Simulation summary

| Formula | Symmetry | Method | Mean atomic volume [Å^3/atom] | measured |
|---|---|---|---|---|
| monoclinic Ba3Sn2S7 | P2_1/c | r2SCAN+rVV10 | 28.8 | volume 28.70 Å³/atom (diffraction) |